Computed values

With r2SCAN+D3(BJ), we obtain for LiSbS2 (R-3m) a volume of 20 Å³ per atom.
Calculations on Ga3AlAs4 (P3m1) with SevenNet-l3i5 (machine-learned potential) yield a volume of 24 Å³ per atom.
With PET-OMat-S (machine-learned potential), we obtain for GeSi2O6 (C2) (+1% uniaxial strain along [010]) a volume of 14 Å³ per atom.
Calculations on AuCu3Sn4 (P2/m) (at 3 GPa) with PET-OMAD-S (machine-learned potential) yield a volume of 19 Å³ per atom.
Calculations on trigonal Y2GaAlN4 (P3m1, no. 156) with GGA-PBEsol yield a volume of 14 Å³ per atom.
With PBE+D3(BJ), we obtain for hexagonal In2GaAlO6 (P-6m2, no. 187) a volume of 12 Å³ per atom.
Calculations on monoclinic Pd3AgCu2Sn2 (Pm, no. 6) (under biaxial strain of +0.8% in the (001) plane) with WC yield a volume of 16 Å³ per atom.
Calculations on CuZnO2 (P-4m2) with GGA-PBEsol yield a volume of 11 Å³ per atom.
Calculations on orthorhombic Ba2TiSnO6 (Amm2, no. 38) (+2% uniaxial strain parallel to [001]) with rigid-ion Morse (force field) (remark: doubtful) yield a volume of 14 Å³ per atom.
Calculations on tetragonal Ti2CoCu (P4/mmm, no. 123) (+1% uniaxial strain parallel to [100]) with r²SCAN yield a volume of 14 Å³ per atom.
Calculations on monoclinic GaB3N2P2 (Cm, no. 8) (under biaxial strain of +1% in the (001) plane) with PBE+D3(BJ) yield a volume of 11 Å³ per atom.
With PBE+U, we obtain for monoclinic EuZnW2O8 (P2/c, no. 13) a volume of 14 Å³ per atom.
With LAK, we obtain for fcc platinum a volume of 16 Å³ per atom. When it is measured, the volume is 15.09 Å³/atom (diffraction).
With WC, we obtain for NaGe2 (P-3m1) a volume of 24 Å³ per atom.
With SevenNet-0 (machine-learned potential), we obtain for orthorhombic Mg5SnO6 (Cmmm, no. 65) (P = 5 GPa) a volume of 11 Å³ per atom.
Calculations on trigonal Cu2ZnSnO4 (P-3m1, no. 164) with MACE-MPA-0 (machine-learned potential) yield a volume of 14 Å³ per atom.
Calculations on Cd2Si2P3I3 (Cm) (at 4 GPa) with DFT-LDA yield a volume of 21 Å³ per atom.
With GGA-PBEsol, we obtain for rhombohedral Li2IrReO6 (R3, no. 146) a volume of 10 Å³ per atom.
With SevenNet-0 (machine-learned potential), we obtain for PdNiSi2 (Pmn21) (remark: doubtful: it relaxed to a cell whose proportions differ from the given one's by over 8%) a volume of 14 Å³ per atom.
Calculations on wurtzite cadmium(II) telluride (P6_3mc, no. 186) with PW91 yield a volume of 36 Å³ per atom. In experiments on CdTe (F-43m), the volume is 34.01 Å³/atom (diffraction).
Calculations on monoclinic CoFe3 (C2/m, no. 12) with GGA-PBE yield a volume of 11 Å³ per atom.
With GGA-PBE, we obtain for NaLaZr2O6 (P4/mmm) a volume of 14 Å³ per atom.
Calculations on monoclinic Ti2ZrMoSi4 (Pm, no. 6) (-3% uniaxial strain parallel to [001]) with PET-OMAD-S (machine-learned potential) yield a volume of 15 Å³ per atom.
Calculations on Mg4CuO5 (I4/mmm) with SevenNet-0 (machine-learned potential) yield a volume of 10 Å³ per atom.
With PET-OMAD-S+D3(BJ) (machine-learned potential), we obtain for trigonal AgInPCl (P3m1, no. 156) (under biaxial strain of +1.5% in the (10-10) plane) a volume of 25 Å³ per atom.
Calculations on rock-salt lead monotelluride (Fm-3m, no. 225) with GGA-PBE yield a volume of 35 Å³ per atom. As measured, it has a volume of 33.73 Å³/atom (diffraction).
With PET-OMat-S (machine-learned potential), we obtain for tetragonal RbYCr2O6 (P4/mmm, no. 123) a volume of 12 Å³ per atom.
With r2SCAN+D3(BJ), we obtain for monoclinic SnCl4 (tetrachlorostannane) (P2/c, no. 13) (under biaxial strain of +2.4% in the (001) plane) a volume of 28 Å³ per atom.
With r²SCAN, we obtain for tetragonal GeSn4S2Te3 (I4mm, no. 107) a volume of 29 Å³ per atom.
With DFT-LDA, we obtain for monoclinic AlIn3N4 (Cm, no. 8) a volume of 14 Å³ per atom.
With GGA-PBE, we obtain for fluorite-type CoSi2 (Fm-3m) a volume of 13 Å³ per atom. In the lab, it shows a volume of 12.87 Å³/atom (diffraction).
With GGA-PBEsol, we obtain for rhombohedral Pb2SSe (R-3m, no. 166) a volume of 28 Å³ per atom.